First-principles data

Crystal & Symmetry & System & Functional & Remark & Result & measured \\
\hline
YSn2 & Cmcm & (130) surface & DFT-r2SCAN & - & workfunction 3.94 eV & - \\
Y$_3$Se$_3$S & I4$_1$32 & compare: mixture & DFT (LDA) & - & LDA equilibrium volume 24.34 A^3/atom; energy of formation ΔE$_f$ (DFT-LDA) -2.003 eV/atom & - \\
BiAsTeSe$_2$ & R3m & - & DFT-HSE06 & - & calculated energy gap 0.69 eV & - \\
CaMnGe2O6 & C2/c & - & PBEsol+DMFT at 600 K with no U on the anions & - & photon energy at α = 5 × 10⁴ cm⁻¹ for an insulator in DMFT 3.5 eV; optical absorption coefficient α at λ = 633 nm (DMFT) 0.3 per μm; DMFT-calculated reflectivity R at λ = 633 nm 11 %; E$_g$ (paramagnetic, DMFT optics) 1.6 eV; α$_{sol}$ (200 nm film, DMFT) 9.1 % & band gap = 3.44 eV (powder, diffuse reflectance) \\
Nd$_2$MgGe$_2$ & P4/mbm & - & DFT-r2SCAN & - & r2SCAN product λ⟨ω²⟩ of EPC constant and mean square phonon frequency 78 meV²; α²F-weighted log-average phonon energy from r2SCAN 15.5 meV & - \\
Y$_3$Cu$_2$Ga$_7$ & Cmmm & - & DFT-r2SCAN & - & ρ 6.57 g/cm^3; energy relative to the most stable decomposition products 47 meV per atom; cohesive energy 3.91 eV/atom; density of states at the Fermi level 0.38 per eV per atom & - \\
Cu$_2$GaBS$_4$ & I-4 & (1 2 1) surface & DFT-r2SCAN & may be polar & surface energy σ 0.73 J/m2 & - \\
yavapaiite-type BaGe(PO$_4$)$_2$ & C2/m & - & G0W0 with spin-orbit coupling & - & calculated energy gap 8.02 eV & - \\
Tl$_2$CdGeS$_4$ & I-42m & - & DFT-HSE06 & - & formation energy per atom -0.52 eV/atom & - \\
CoRhAs & Pnma & - & DFT-r2SCAN & - & ρ 10.13 g/cm^3; energy relative to the most stable decomposition products 115 meV per atom; cohesive energy 4.60 eV/atom; density of states at the Fermi level 0.52 per eV per atom & - \\
Bi$_5$CoFe$_4$O$_{15}$ & P1 & - & r2SCAN+U & - & formation energy per atom -1.48 eV/atom & - \\
YScO$_2$(O$_2$) & Cm & - & DFT-HSE06 & - & lattice thermal conductivity κ$_a$ at 300 K (Boltzmann transport, HSE06 hybrid functional) 12.76 W/m·K; phononic thermal conductivity κ$_{ph}$ parallel to the crystallographic b axis at 300 K from the BTE at the HSE06 level 11.47 W/m·K; lattice thermal conductivity along the c axis at 300 K (BTE, HSE06) 10.26 W/m·K; κ-weighted median phonon MFP (HSE06, BTE, 300 K) 33.0 nm; average lattice thermal conductivity without isotope scattering at 300 K from the Boltzmann transport equation using HSE06 11.48 W/m·K; fractional four-phonon scattering rate Γ$_4$/Γ$_{tot}$ of heat-carrying phonons at 300 K from the HSE06 Boltzmann transport equation (BTE) 3.8 % & - \\
Ta$_3$Pd$_2$ & R-3m & - & r2SCAN+rVV10 & - & ρ 15.13 g/cm^3; energy relative to the most stable decomposition products 261 meV per atom; cohesive energy 6.83 eV/atom; density of states at the Fermi level 0.91 per eV per atom & - \\
ScV2O6 & Cm & start: HSE06 & spin-polarised G₀W₀@HSE06 & - & separation between the conduction band edge and the lowest unoccupied d level in G₀W₀ starting from HSE06 0.00 eV & - \\
Ag$_2$BeSnS$_4$ & I-42m & - & full matrix elements in PBEsol, on HSE06's bands & - & full-matrix-element electron mobility 430 cm2/V·s & - \\
AgRhS$_2$ & P2$_1$/m & - & TASK & - & TASK-calculated energy separation between the lowest direct gap and the fundamental gap 0.22 eV & - \\
Sn$_2$SeS & P2$_1$/m & - & DFT-r2SCAN & - & formation energy per atom -0.45 eV/atom & - \\
Tm$_3$Sc$_2$Al$_3$O$_{12}$ & Ia-3d & - & a fit to the RPA's screening (on r2SCAN's bands) & - & screening parameter μ 1.42 Å⁻¹ & - \\
Ca$_2$Pd$_3$Al & R-3m & (11-23) surface & DFT-r2SCAN & - & workfunction 3.34 eV & - \\
Ti$_3$CSe & Cmcm & (1 3 0) surface & DFT-r2SCAN & - & surface energy σ 1.36 J/m2 & - \\
Mn$_3$PdS$_6$ & R-3 & - & DFT-r2SCAN & - & magnetic moment 0.00 Bohr magnetons per atom & - \\
YIr2P & Pnma & - & DFT-r2SCAN & - & cell volume per atom 16.4 A^3/atom & - \\
Zr2NbSi2 & P4/mbm & (111) surface & DFT-r2SCAN & - & workfunction 4.11 eV & - \\
La$_4$ZrN$_5$ & I4 & - & DFT-r2SCAN & - & bulk modulus B$_0$ 127 GPa & - \\
Cs$_3$SbS$_3$ & P2$_1$3 & (1 0 0) surface & r2SCAN+rVV10 & - & ionization potential 3.71 eV & - \\
SrCaSi & Pnma & - & G₀W₀@r2SCAN (with r2SCAN's spin-orbit coupling added) & - & minimum vertical band gap from one-shot GW with spin-orbit coupling 1.02 eV; calculated ΔE$_g$ (direct minus fundamental, SOC-corrected G0W0) 0.02 eV & - \\
Ca$_4$Al$_2$Si$_2$O$_{11}$ & C2/c & - & r2SCAN+rVV10 & - & formation energy per atom -3.35 eV/atom & - \\
Sr$_2$AlSbO$_6$ & Fm-3m & - & DFT-HSE06 & - & calculated smallest direct gap 4.13 eV & - \\
Sr3Ir(CN)3 & P63/m & (0001) surface & DFT-r2SCAN & - & surface energy σ 0.69 J/m2 & - \\
monoclinic silver carbonate & - & - & DFT-HSE06 & - & calculated smallest direct gap 2.81 eV; ρ 5.57 g/cm^3; energy relative to the most stable decomposition products -62 meV per atom & density = 6.077 g/cm³ (given as specific gravity) \\
Pd2InGa & P63/mmc & - & DFT-r2SCAN & - & cell volume per atom 17.1 A^3/atom & - \\
Ba3SrMo4O16 & P1 & - & AMSET without the carriers' screening of phonons (r2SCAN's bands fitted to HSE06's, with spin-orbit coupling) & - & electron mobility at 900 K (AMSET) 0.0 cm2/V·s; peak n-type thermoelectric power factor S²σ at 900 K from AMSET 0.4 μW/(cm K²); Seebeck coefficient calculated with AMSET at 900 K and an electron concentration of 10¹⁹ cm⁻³ -579 μV K⁻¹; ZT at optimal n-type doping (T = 900 K, assumed κ$_L$) 0.03; AMSET-calculated n-type mobility at 900 K along the axis with the second-highest mobility 0.0 cm2/V·s; inverse electron lifetime due to polar phonons in the impurity-free crystal at 900 K 2015.7 per ps & - \\